Computed values

* MgCd3SeTe3 [R3m]: LDA (remark: doubtful: it includes the strain energy of another functional's geometry) formation enthalpy -0.52 eV/atom
* MgPd5 [Cmmm], +2.4% biaxial strain in the (001) plane: PBEsol cell volume per atom 14.9 Å³/atom
* RbMg$_{4}$P$_{2}$Sb [P4/mmm, #123]: HSE06 computed E$_{g}$^dir 1.687 eV
* InAl$_{2}$PAs$_{2}$ [P3m1, #156]: r2SCAN C$_{33}$ 148.5 GPa, C$_{44}$ 34.80 GPa, isotropic Poisson ratio (VRH) 0.269, calculated Vickers hardness (empirical relation) 6.063 GPa, longitudinal acoustic velocity (polycrystalline average) 5.588 km s⁻¹, isotropic aggregate V$_{S}$ 3.140 km s⁻¹
* Rh3PdGa2 [P2/m]: SevenNet-l3i5 (machine-learned potential) formation enthalpy -0.45 eV/atom
* CaPdZn$_{6}$ [P4/mmm, #123]: r2SCAN+rVV10+SOC formation enthalpy -0.21 eV/atom
* LaCo$_{2}$PtAl$_{2}$ [Cccm, #66]: OFR2 density of states within about 0.4 eV of the Fermi energy 0.819 states/eV per atom
* GeTiO3 [R-3]: HISS computed bandgap 2.55 eV
* NbSe$_{2}$ (niobium diselenide) [R$\bar{3}$m, #166]: r2SCAN+D3(BJ) density of states within about 0.2 eV of the Fermi energy 0.620 states/eV per atom, mean Fermi velocity ⟨v$_{F}$⟩ 4.322 10⁵ m/s
* Ba$_{2}$Rh [Fm$\bar{3}$m, #225], cell parameters taken from Sr$_{2}$Rh: optB88-vdW lowest zone-centre optic mode frequency (negative when imaginary) 104.6 cm⁻¹
* TiPdIrAu [I$\bar{4}$m2, #119], cell parameters taken from TiPdNiAu: PBEsol (remark: without LO-TO splitting) maximum zone-center phonon frequency (no LO-TO splitting) 258 cm⁻¹
* CdGa$_{2}$O$_{4}$ (cadmium gallate) [P$\bar{4}$2m, #111], ε$_{biax}$ = +2.4% in the (001) plane, all other strains zero: mBEEF computed E$_{g}$^dir 1.853 eV; vs measured: unstrained CdGa2O4 (Fd-3m): band gap = 3.5 eV (powder, diffuse reflectance)
* ordered Mg$_{0.25}$Cd$_{0.25}$Zn$_{0.5}$Te$_{0.25}$Se$_{0.75}$ [Cm, #8]: r2SCAN unit-cell parameter a 8.375 Å, unit cell dimension b 8.428 Å, c-axis lattice parameter 7.324 Å, mass density 4.943 g/cc, mean nearest-neighbour (NN) spacing 2.531 Å, lattice angle β of the conventional cell 124.8 °
* AlBN$_{2}$ [P$\bar{4}$m2, #115]: PBEsol (remark: doubtful: two programs disagree under PBEsol) κ$_{ph}$ ∥ c at room temperature 105.7 W/mK
* TiNbN$_{2}$ [Pmma, #51]: HSE06 computed bandgap 0.00 eV
* Ag$_{2}$CuPSe$_{4}$ [I$\bar{4}$, #82]: r2SCAN cell volume per atom 23.3 Å³/atom
* InGaB$_{3}$As$_{5}$ [Cm, #8]: LDA (remark: doubtful: it includes the strain energy of another functional's geometry) formation enthalpy 0.08 eV/atom
* orthorhombic perovskite potassium niobium oxide, ε$_{biax}$ = +2.4% in the (001) plane, all other strains zero: revTPSS total energy per atom referenced to zero strain 14.61 meV per atom, average in-plane normal stress (+ tensile, − compressive) 7.544 GPa
* Au$_{2}$AgGa$_{2}$ [P$\bar{3}$m1, #164]: r2SCAN-L cell volume per atom 19.3 Å³/atom
* ordered Na$_{2}$PtSTe$_{0.5}$Se$_{0.5}$ [Cm, #8]: r2SCAN hole effective mass (harmonic mean over directions) 0.947 mₑ
* CdPt$_{5}$As [P4/mmm, #123]: HSE06 formation enthalpy -0.41 eV/atom
* NiCuPb$_{2}$ [P$\bar{3}$m1, #164]: HSE06 formation enthalpy 0.07 eV/atom
* SnGeSi$_{4}$ [P3m1, #156]: sX-LDA computed bandgap 0.00 eV
* Rb$_{2}$PoCl$_{6}$ [Fm$\bar{3}$m, #225]: LDA (remark: without LO-TO splitting) maximum zone-center phonon frequency (no LO-TO splitting) 304 cm⁻¹